monoclinic cobalt germanide (Co$_{5}$Ge) (C2/m), (001)-oriented surface by r2SCAN => surface energy γ 1.0 J/m2
tetragonal ruthenium silicide (Ru$_{3}$Si) (P4/mmm), (102)-oriented surface by r2SCAN => surface energy γ 2.2 J/m2
GaAlN2 (Cmmm) by HSE06 => calculated E$_{gap}$ 4.2 eV
monoclinic MgSc$_{2}$Si$_{2}$O$_{8}$ (P2$_{1}$/c) by r2SCAN => formation energy from the elements -3.4 eV per atom
rhombohedral barium zinc oxide (Ba$_{3}$ZnO$_{4}$) (R$\bar{3}$c) by r2SCAN => V/N 19 Å³ per atom
tetragonal chromium zinc nitride (Cr$_{3}$ZnN) (P$\bar{4}$m2) by r2SCAN => maximum local magnetic moment 2.52 μB, μ_0M_s 0.00 T, absolute spin polarisation at the Fermi level 0.00 %, ferromagnetic stabilization energy relative to the lowest competing magnetic order -276 meV per magnetic atom
PbO (C2/c) by HSE06 => V/N 22 Å³ per atom; vs expt.: PbO (P4/nmm): volume = 19.83 Å³/atom (295 K, diffraction)
tetragonal NbSiSb (P4/nmm) by r2SCAN => formation energy from the elements -0.5 eV per atom
orthorhombic calcium scandium oxide (Ca$_{2}$Sc$_{2}$O$_{5}$) (Cmcm) by r2SCAN => formation energy from the elements -3.6 eV per atom
2H-germanium diiodide by HSE06 => calculated E$_{g}$^dir 2.96 eV, calculated band gap including spin-orbit coupling 2.53 eV, density 4.54 g/cm^3, decomposition energy (negative if stable) -15 meV per atom; vs expt.: band gap = 2.59 eV (optical measurement)
monoclinic Sc$_{6}$(CN$_{2}$)$_{3}$N$_{4}$ (C2/m) by the RPA on formation and cohesion (on r²SCAN's orbitals) => RPA energy of formation ΔE$_{f}$ -1.23 eV per atom, E$_{coh}$ (RPA) 6.10 eV per atom
rhombohedral Ca-Pd compound Ca$_{3}$Pd$_{2}$ (R$\bar{3}$), H$_\text{i}$ by r2SCAN => binding energy of an extra hydrogen atom to the host lattice 0.67 eV, relaxation volume Ω$_{rel}$ of an interstitial hydrogen atom -7.7 Å³, change in the cell's net magnetic moment due to a single hydrogen interstitial 0.00 μB